First-principles data

We ran r²SCAN on Ti₄NbN₅ [#87] (biaxially strained by +1.5% in the (001) plane) and found that its strain normal to the (001) plane is -0.687 %. We ran DFT-LDA on WReS4 [P-6m2] (remark: doubtful: it includes the strain energy of another functional's geometry) and found that its formation energy is -0.73 eV/atom. When Nb₅C₂N₃ [#166] is calculated with GGA-PBE, the shear modulus (Hill average) is 147.7 GPa, the Young's modulus (Hill average) is 379.6 GPa, the elastic constant C11 is 497.0 GPa, the elastic constant C12 is 190.1 GPa, the elastic constant C13 is 207.9 GPa and the elastic constant C33 is 440.8 GPa. When Ba2TiSnO6 [P4/mmm] (+3% biaxial strain in the (001) plane) is calculated with rigid-ion Morse (force field), the volume is 13.9 Å³/atom. When GeSi₂N₄ [#6] (biaxially strained by -2.4% in the (100) plane) is calculated with GGA-PBE, the mean electron effective mass is 0.42 m_e. We ran r²SCAN on PbBiSbTe₄ [#119] and found that its formation energy is -0.16 eV/atom. We ran PET-OMat-S (machine-learned potential) on Ta2Nb3TiC6 [Pm] and found that its shear modulus (Hill average) is 169.2 GPa, its Young's modulus (Hill average) is 425.4 GPa, its Poisson's ratio (Hill average) is 0.257, its longitudinal speed of sound in a polycrystal is 7.411 km/s, its transverse speed of sound in a polycrystal is 4.239 km/s and its elastic Debye temperature is 627.2 K. We ran GGA-PBEsol on titania-B and found that its shortest distance from Ti to its first shell of neighbours is 1.768 Å and its longest distance from Ti to its first shell of neighbours is 2.121 Å. When ZnHgSeTe [R3m] is calculated with MACE-MPA-0 (machine-learned potential), the lowest optical phonon at the zone centre (negative if imaginary) is 32.46 cm⁻¹. We ran DFT-LDA on CdSnO3 [C2/m] (-2% biaxial strain in the (001) plane) and found that its mean in-plane stress, positive in tension is -2.463 GPa. We ran HSE on LaLuO3 [P3m1] and found that its theoretical band gap is 5.69 eV. Experimentally, LaLuO3 (Pnma) has an optical gap of 5.6 eV (at an unstated temperature, on a single crystal). We ran GGA-PBE on Ta₄B₃ [#160] and found that its density is 13.43 g/cm³, its mean distance to the nearest neighbour is 2.254 Å, its lattice constant a is 3.264 Å, its lattice constant c is 30.41 Å and its mean distance from the B site to its 6 nearest neighbours is 2.278 Å. When Ruddlesden-Popper distrontium titanate (biaxially strained by -1.5% in the (100) plane) is calculated with PET-MAD-S 1.6+D3(BJ) (machine-learned potential), the lowest optical phonon at the zone centre (negative if imaginary) is 123.1 cm⁻¹. When PdPTe [#8] (-2% [100] uniaxial strain) is calculated with MACE-MPA-0 (machine-learned potential) (remark: doubtful: it relaxed to a cell whose proportions differ from the given one's by over 8%), the energy relative to the unstrained cell is 0.981 meV/atom and the uniaxial stress, positive in tension is -0.782 GPa. We ran WC on cubic perovskite monostrontium ruthenate and found that its volume is 12.0 Å³/atom. As measured, SrRuO3 (Pnma) has a volume of 12.08 Å³/atom (diffraction). We ran PET-OMAD-S (machine-learned potential) on KLiH2S2 [P-4m2] and found that its lowest optical phonon at the zone centre (negative if imaginary) is -244.8 cm⁻¹. We ran GLLB-SC on delafossite copper tantalum nitride ([1-100] axis strained by -3%, remaining dimensions unchanged) and found that its theoretical band gap is 1.50 eV. When unstrained CuTaN2 (R-3m) is measured, the optical gap is 1.5 eV (powder, diffuse reflectance). When ordered Ge₀.₁₂₅Si₀.₈₇₅C [#156] ([1-100]–[0001] shear strain: +0.75%) is calculated with GGA-PBE, the energy relative to the unstrained cell is 0.287 meV/atom and the shear stress is 1.150 GPa. When beta-Zr₂N₂S is calculated with DFT-LDA, the mean electron effective mass is 0.42 m_e. When Ba2ScTaO6 [Pmm2] (+3% uniaxial strain along [100]) is calculated with MACE-MPA-0 (machine-learned potential), the energy relative to the unstrained cell is 8.945 meV/atom and the uniaxial stress, positive in tension is 6.345 GPa. When InAuSb₂ [#156] is calculated with MACE-MPA-0 (machine-learned potential), the formation energy is 0.00 eV/atom. We ran GGA-PBE on Nd₃Cr₁₁B₄ [#65] and found that its formation energy is 0.14 eV/atom. We ran r²SCAN on ordered In₀.₅Al₀.₅Sb₀.₅As₀.₅ [#25] and found that its volume is 28.7 Å³/atom. We ran SevenNet-l3i5 (machine-learned potential) on MoRu₂IrO₈ [#44] (at a pressure of 10 GPa) and found that its volume is 10.7 Å³/atom.